Crystal & Space group & System & measured & Method & Remark & Result \\
\hline
AmCl2 & P21/c & - & - & DFT (r2SCAN) & - & K0 23 GPa \\
ordered In0.5Al0.5Ag3 & P4/mmm, tetragonal & - & - & GAM & - & N(E) within ~0.2 eV of EF 0.269 states/eV per atom \\
In3Al2As2Sb3 & Cm & -1% biaxial strain in the (001) plane & - & PET-OMAD-S (machine-learned potential) & - & strain energy Es 1.456 meV atom⁻¹; average in-plane stress (σxx + σyy)/2 (tensile > 0) -0.785 GPa \\
CaHgAs & P63mc & on the lattice of CaAuAs & - & hybrid DFT (HSE06) & - & theoretical Eg 0.00 eV \\
chalcostibite CuSbS2 & - & - & band gap 1.5 eV (approximate) & TASK & - & theoretical Eg 1.31 eV \\
AgV2O6 & P-1, triclinic & pressure: 2 GPa & - & DFT-PBEsol & - & largest single-site spin moment (m_max) 0.000 μ_B \\
Co12MoTaTi2 & Fmm2, orthorhombic & pressure: 2.5 GPa & - & EAM (force field) & - & volume per atom 12.2 Å³ per atom \\
Al2GaIn3Sb6 & Cm, monoclinic & Cm ordering, 67% unlike pairs & - & DFT (r2SCAN) & - & CBM effective mass 0.04 m₀ \\
ordered SrTa0.5Nb0.5NO2 & I4, tetragonal & - & - & PBEsol+DMFT & - & maximum dynamically screened moment of a d shell in the paramagnetic state 0.000 μ_B; largest instantaneous d-shell moment m_inst 1.457 μ_B \\
Ag5FBr4 & I4/mmm & - & - & GFN1-xTB (tight binding) & without LO-TO splitting & ω_max(Γ) 251 1/cm \\
SnPS3 & R-3, rhombohedral & - & - & TPSSh & - & theoretical Eg 2.06 eV \\
Zr4MoN5 & R-3m & - & - & DFT-PBEsol & - & N(E) within ~0.2 eV of EF 0.446 states/eV per atom \\
cubic double perovskite NbYBa2O6 & - & +2.4% (001) biaxial strain & unstrained NbYBa2O6 (Fm-3m): band gap 3.8 eV (powder, diffuse reflectance) & GW (G₀W₀@PBEsol) & - & theoretical Eg 4.34 eV \\
HfSc3Zn2Al6 & R3m & - & - & vdW-DF3-opt1 & - & volume per atom 17.0 Å³ per atom \\
Ni2Ca3O5 & Cmmm, orthorhombic & - & - & DFT (r2SCAN) & - & volume per atom 11.7 Å³ per atom \\
Föppl-structure LiO & - & ε_[1-100] = +1.5%, uniaxial & - & DFT-PBEsol & - & CBM effective mass 0.90 m₀ \\
ZnPb3S2Se2 & P3m1, trigonal & - & - & WC & - & theoretical Eg 1.00 eV \\
ordered In0.8Ga0.2Sb & I-4, tetragonal & sheared by +4.5% between the [001] and [100] axes & - & DFT-PBEsol & - & strain energy Es 5.737 meV atom⁻¹; shearing stress (τ) 1.271 GPa \\
Ba2Ag2O2Se & Immm & - & - & hybrid DFT (HSE06) & - & theoretical smallest direct gap 1.099 eV \\
C6Cl4S4 & P21/c, monoclinic & - & - & vdW-DF-cx & - & CBM effective mass 1.72 m₀ \\
ScCd2CuTe4 & I-42m, tetragonal & - & - & DFT-PBEsol & without LO-TO splitting & ω_max(Γ) 238 1/cm \\
NaSbO3 & Cmcm, orthorhombic & ε_[010] = -2%, uniaxial & - & DFT (r2SCAN) & - & d_max from Sb to its first coordination shell 1.985 Å; average lateral strain 0.403 % \\
WCl6 & R-3, rhombohedral & pressure: 1.5 GPa & - & HSE06+D3 & - & theoretical Eg 2.62 eV \\
MnTe & P63/mmc, hexagonal & +1% (0001) biaxial strain & unstrained MnTe (hexagonal, P63/mmc): optical gap 1.35 eV (80 K, optical absorption) & DFT (r2SCAN) & - & theoretical Eg 0.37 eV \\
Pt7Ge3Si & P-6m2, hexagonal & - & - & SevenNet-l3i5 (machine-learned potential) & - & volume per atom 16.2 Å³ per atom \\
Ba3MgFe2O9 & P-3m1 & - & - & DFT-PBEsol & - & largest single-site spin moment (m_max) 2.213 μ_B \\
RnF3 & P21/c, monoclinic & at the lattice parameters of XeF3 & - & r²SCAN+D3(BJ) & - & CBM effective mass 1.38 m₀ \\
Cu2Cs3I & P4/mmm, tetragonal & at the lattice parameters of Cs3Au2I & - & DFT-PBEsol & - & c44 7.43 GPa \\
Rb2NbBr6 & Fm-3m & - & - & DFT (r2SCAN) & - & K0 14 GPa \\
1T-NbTe2 & P-3m1, trigonal & -2.4% strain along the [11-20] axis, no transverse cell relaxation & - & r²SCAN+D3(BJ) & - & avg. NN distance rNN 2.783 Å; shortest center-to-vertex distance in the Nb coordination polyhedron 2.783 Å; d_max from Nb to its first coordination shell 2.797 Å \\
Cd2Hg2S3Se & Pm & - & - & DFT (LDA) & doubtful: it includes the strain energy of another functional's geometry & enthalpy of formation -0.42 eV atom⁻¹ \\
NbRu2Ni3Al4 & P4mm & - & - & DFT (r2SCAN) & - & D_calc 7.408 g/cm^3; avg. NN distance rNN 2.532 Å; length of lattice vector a 2.976 Å; c-axis length 14.65 Å; mean distance between the niobium site and the 14 closest atoms 2.833 Å \\